DFT-r2SCAN predicts that the lanthanum copper tin sulfide LaCuSnS3 (space group No. 11) (remark: doubtful: it relaxed to a cell whose proportions differ from the given one's by over 8%) has a lowest Γ-point phonon frequency excluding acoustic modes (imaginary reported as negative) of 48.60 1/cm, a mean clamped-ion dielectric constant of 7.294 and a static refractive index n(0) averaged over directions of 2.701. DFT-PBEsol gives BaAuZn3 (space group I4mm) a mean density of states in a window of roughly ±0.2 eV centred on EF of 0.581 states/eV per atom, a direction-averaged ωp of 5.027 eV, an ab-plane unscreened plasma frequency of 5.417 eV, an ωp ∥ c of 4.137 eV, a ρ0λ averaged over transport directions of 12.57 10⁻¹⁶ Ω m² and a basal-plane ρλ of 10.71 10⁻¹⁶ Ω m². DFT (LDA) predicts that MgAg2GeSe4 (space group No. 82) has a direction-averaged hole mass mh (harmonic mean) of 0.165 m_0. mBEEF predicts that the strontium rhodium aluminum silicide SrRhAl4Si2 (space group No. 123) has an average volume per atom of 18.1 Å3/atom. DFT-PBEsol gives the rubidium vanadium chloride RbVCl6 (space group No. 148) a formation energy of -1.32 eV atom⁻¹. DFT-r2SCAN predicts that Sn4SiGe5 (space group Cm) has an average volume per atom of 27.1 Å3/atom. DFT-PBEsol gives Ba5SSe4 (space group Immm) (+2.4% uniaxial strain along [010]) a calculated direct gap Eg,dir of 2.034 eV. DFT-r2SCAN gives rock-salt scandium monoselenide (+1.5% biaxial (110) strain at constant perpendicular cell length) a mean density of states in a window of roughly ±0.2 eV centred on EF of 0.633 states/eV per atom, a mean Fermi velocity ⟨vF⟩ of 6.375 10⁵ m/s, a strain-induced change in total energy of 5.773 meV atom⁻¹ and an average in-plane stress (σxx + σyy)/2 (tensile > 0) of 2.868 GPa. PET-OMAD-S (machine-learned potential) predicts that HfTiN2S (space group I4mm) has a stiffness matrix element C44 of 4.48 GPa and an isotropic Poisson ratio (VRH) of 0.415. DFT-r2SCAN predicts that intermetallic Ni3Ga2Al (space group No. 123) has a mean density of states in a window of roughly ±0.4 eV centred on EF of 0.447 states/eV per atom. DFT-HSE06 gives LaPdGeC (space group No. 129) (remark: doubtful: it includes the strain energy of another functional's geometry) a formation energy of -0.49 eV atom⁻¹. DFT-HSE06 gives Nb4AsP3 (space group C2) an average volume per atom of 16.0 Å3/atom. MACE-MPA-0 (machine-learned potential) predicts that K2Cd2OSe2 (space group No. 12) has a Debye temperature from elastic constants of 183.9 K. DFT-HSE06 gives BeCd2O3 (space group Imm2) (-1.6% biaxial strain in the (001) plane) a cell parameter a of 3.119 Å, a unit-cell parameter b of 9.685 Å, a lattice parameter c of 4.854 Å, a ρ_calc of 6.385 g/cc, a ⟨dNN⟩ of 1.827 Å and a minimum first-shell distance around O of 1.612 Å. MS-B86bl predicts that Y4CS2 (space group Cmmm) (remark: doubtful: it includes the strain energy of another functional's geometry) has a formation energy of -1.36 eV atom⁻¹. optPBE-vdW predicts that orthorhombic nickel germanide has an average volume per atom of 13.9 Å3/atom. Experimentally, it has a volume of 13.40 Å³/atom (diffraction). DFT-r2SCAN predicts that Au2HgGeS2Se2 (space group No. 5) has a formation energy of -0.20 eV atom⁻¹. DFT-r2SCAN gives NaFeS3 (space group R-3) (+2% biaxial strain in the (0001) plane) an εzz (z normal to the (0001) plane) of -1.980 %. DFT-PBEsol predicts that the magnesium lanthanum hafnium oxide MgLa2HfO6 (space group No. 146) has a Debye temperature from elastic constants of 396.8 K. DFT-r2SCAN predicts that intermetallic Hf4AlPb (space group No. 97) has an average volume per atom of 21.5 Å3/atom. LMBJ predicts that CsLaTi2O6 (space group C2/m) (remark: doubtful) has an effective mass of electrons of 3.85 m_0. vdW-DF3-opt2 gives scandium(III) selenide (space group No. 62) an average volume per atom of 21.1 Å3/atom. DD-RSH-CAM gives LiBrF6 (space group No. 166) a calculated direct gap Eg,dir of 7.845 eV. DFT-r2SCAN predicts that Al2NP (space group No. 156) has an average volume per atom of 15.0 Å3/atom.